DFT results

MACE-MPA-0 (machine-learned potential) gives Nb4BSi (space group P4/mcc) an enthalpy of formation of -0.6 eV atom⁻¹.
PET-OMat-S (machine-learned potential) gives manganese replacing scandium in rock salt scandium monosulfide (space group Fm-3m, No. 225) (1 in every 16 substituted) a substitutional energy of 2.6 eV.
HSE06 gives the (110) surface of Sr2Zr3O8 (space group C2/m) (5.6 Å film) a mean nearest-neighbour (NN) spacing of 2.046 angstrom, a vertical distance between the film's topmost and bottommost nuclei of 4.360 angstrom and a separation of the closest pair of atoms of 1.862 angstrom.
DD-PBE0 predicts that wurtzite cadmium telluride (space group P6₃mc, No. 186) has a calculated maximum gap around the Fermi energy of 1.337 eV and a calculated electronic gap between occupied and empty levels of 1.337 eV. As measured, CdTe (P63mc) has a band gap of 1.47 eV (film, UV-Vis absorption).
HSE06 predicts that a (110)-oriented surface of Ir₂HfMg (space group P4/mmm, No. 123) (4.5 Å thick film) (remark: doubtful) has a work function φ of 4.3 eV.
PBEsol predicts that a neutral missing zirconium atom (site 1 of 3) in Cu₃Zr₅ (space group P4/mmm, No. 123) (32-atom simulation cell, Zr-rich chemical potentials) has an E_f of 2.1 eV.
PBEsol predicts that a (0001)-oriented surface of Zn₃Mg₄ (space group P6₃/m, No. 176) (4.6 Å thick film) has a surface energy γ of 0.7 J/m².
r2SCAN predicts that a (100)-oriented surface of GaSrN (space group P4/nmm, No. 129) (13.2 Å thick film) has a surface energy γ of 1.0 J/m².
HSE06 gives W substituting for Sn in Ta3Sn (space group Pm-3n) (1 in 8) a substitutional energy of 0.0 eV.
PET-OMat-S (machine-learned potential) predicts that Cu₃Ag₅ (space group R-3m, No. 166) has an average volume per atom of 16 Å³/atom.
HSE06 gives a (100)-oriented surface of FeCaC (space group P4/nmm, No. 129) (12.0 Å thick film) (remark: doubtful: it includes the strain energy of another functional's geometry) a surface energy γ of 1.5 J/m².
HSE06 predicts that antimony replacing tellurium (site 3 of 4) in Cd₆SSeTe₄ (space group P3m1, No. 156) (1 in every 12 substituted) has a calculated electronic gap between occupied and empty levels of 0.000 eV.
BEEF-vdW predicts that AlAu (space group Pnma, No. 62) (remark: doubtful: it relaxed to a cell whose proportions differ from the given one's by over 8%) has a density of states N(E) averaged over approximately EF ± 0.4 eV of 0.258 states/eV per atom.
HSE06 gives Sr4Ag (space group Pm-3m) a density of states N(E) averaged over approximately EF ± 0.4 eV of 0.887 states/eV per atom.
r2SCAN gives AgPdSc (space group I4mm, No. 107) an enthalpy of formation of -0.6 eV atom⁻¹.
PBEsol gives a neutral Cl vacancy (site 2 of 2) in orthorhombic CsPbCl3 (space group Pnma) (40-atom cell, from the pure elements) (remark: doubtful) an E_f of 3.2 eV.
MACE-MPA-0 (machine-learned potential) gives Zn₂Hg₂MgSe₅ (space group I-4m2, No. 119) a lowest ω_opt(Γ) (< 0 if imaginary) of 21.99 cm^-1.
PBEsol gives NbTa₃BaO₆ (space group Pmmm, No. 47) an average volume per atom of 13 Å³/atom.
r2SCAN gives a neutral sulfur-on-selenium antisite (site 3 of 4) in Pt₂TaS₂Se₄ (space group Cm, No. 8) (27-atom supercell, elemental reference states) (remark: doubtful: it includes the strain energy of another functional's geometry) an E_f of 0.0 eV.
r2SCAN predicts that a (11-20)-oriented surface of NbHf₃C₂Si₂ (space group P3m1, No. 156) (6.4 Å thick film) has a mean nearest-neighbour (NN) spacing of 2.184 angstrom, a vertical distance between the film's topmost and bottommost nuclei of 4.933 angstrom and a separation of the closest pair of atoms of 2.028 angstrom.
HSE06 gives a (110)-oriented surface of Ga₅Co₄Mn (space group P4/mmm, No. 123) (7.9 Å thick film) a density of states N(E) averaged over approximately EF ± 0.2 eV of 0.266 states/eV per atom, a spin polarization near EF of 11.43 % and a largest on-site spin moment of 4.045 μ_B.
PBEsol gives InGa3As2Sb2 (space group Cm) an enthalpy of formation of -0.2 eV atom⁻¹.
r2SCAN+rVV10 predicts that palladium replacing gold in CuAuZr (space group P-6m2, No. 187) (with 6.25% palladium) has a density of states N(E) averaged over approximately EF ± 0.4 eV of 0.603 states/eV per atom.
r2SCAN gives a (101)-oriented surface of RhFeTa₄ (space group P4/mcc, No. 124) (7.8 Å thick film) a density of states N(E) averaged over approximately EF ± 0.2 eV of 0.998 states/eV per atom.